Computed values

Task: estimate the r²SCAN result for the (11-20) surface of BaSrBiAt (R3m) (5.0 Å film).
Answer: electron affinity 2.31 eV

Task: estimate the PBEsol result for the (11-20) surface of K2Na2HgAs2 (R-3m) (5.3 Å film).
Answer: electron affinity 2.15 eV

Task: estimate the r²SCAN+rVV10 result for a (11-20)-oriented surface of cesium indium vanadium chloride (CsInVCl6) (No. 149) (film 13.0 angstroms in thickness) (remark: not the ground state).
Answer: electron affinity 3.71 eV

Task: estimate the HISS result for a (11-20)-oriented surface of Ca2H3Br (No. 164) (film 11.6 angstroms in thickness).
Answer: electron affinity 0.94 eV

Task: estimate the mBEEF result for a (010)-oriented surface of monoclinic wolframite ScNbO4 (film 5.7 angstroms in thickness).
Answer: electron affinity 3.86 eV

Task: estimate the PBEsol result for a (010)-oriented surface of Bi2SSe2 (No. 62) (film 8.1 angstroms in thickness).
Answer: electron affinity 4.25 eV

Q: What does HSE06 give for a (001)-oriented surface of tantalum oxide (TaO2) (No. 14) (film 10.1 angstroms in thickness)?
A: The electron affinity is 3.39 eV.

Q: What does PBEsol give for a (110)-oriented surface of Cs2SiH6 (No. 225) (film 11.8 angstroms in thickness)?
A: The electron affinity is 2.05 eV.

Task: estimate the PBEsol result for a 2D slab of tungsten telluride (WTe2).
Answer: electron affinity 3.54 eV

Q: What does PBEsol+D3(BJ) give for a 2D slab of ordered GaTe0.25S0.75 (No. 8) (2 layers thick) (remark: doubtful)?
A: The electron affinity is 3.80 eV.

Q: What does optB88-vdW give for a sheet of YHBrI (P63mc) (4 layers) (remark: doubtful)?
A: The electron affinity is 2.82 eV.

Task: estimate the PBEsol result for a (110)-oriented surface of rubidium calcium bromide (Rb2CaBr4) (No. 12) (film 8.2 angstroms in thickness).
Answer: electron affinity 2.09 eV

Q: What does HISS give for the (100) surface of SnS (I4/m) (11.1 Å film)?
A: The electron affinity is 3.72 eV.
Experiment gives SnS (orthorhombic (GeS-type, Pnma)) an electron affinity of 3.78 eV ((100) face, photoemission plus optical absorption).

Q: What does rVV10 give for a 2D slab of tin zinc selenide (SnZnSe2) (No. 186) (number of layers: 1) (remark: doubtful)?
A: The electron affinity is 5.03 eV.

Q: What does r²SCAN-L give for the (010) surface of BaMgF4 (Cmcm) (7.2 Å film)?
A: The electron affinity is 1.11 eV.

Q: What does PBEsol give for the (100) surface of Cd4HgSeTe4 (Imm2) (4.5 Å film)?
A: The electron affinity is 3.57 eV.

Task: estimate the r²SCAN result for a (001)-oriented surface of strontium tin sulfide (Sr2SnS3) (No. 15) (film 11.9 angstroms in thickness).
Answer: electron affinity 1.44 eV

Q: What does r²SCAN+SOC give for the (100) surface of Y4ScAs5 (I4/m) (9.0 Å film)?
A: The electron affinity is 3.93 eV.

Q: What does r²SCAN give for the (10-10) surface of Ga2AlAs3 (P31m) (18.0 Å film)?
A: The electron affinity is 3.81 eV.

Task: estimate the PBEsol result for the (111) surface of vacancy-ordered double perovskite Cs2SnBr6 (Fm-3m) (18.7 Å film).
Answer: electron affinity 4.82 eV

Q: What does r²SCAN+rVV10 give for a (110)-oriented surface of scandium chromium fluoride (Sc2CrF8) (No. 12) (film 10.2 angstroms in thickness)?
A: The electron affinity is 4.10 eV.

Q: What does HSE06 give for a (001)-oriented surface of K2Ag2GeSe4 (No. 70) (film 10.7 angstroms in thickness)?
A: The electron affinity is 2.84 eV.

Task: estimate the PBEsol result for a (11-20)-oriented surface of SrFeO6I (No. 149) (film 5.2 angstroms in thickness) (remark: not the ground state; doubtful).
Answer: electron affinity 4.91 eV

Q: What does TM give for a (10-10)-oriented surface of Fr3OI (No. 194) (film 21.1 angstroms in thickness)?
A: The electron affinity is 1.83 eV.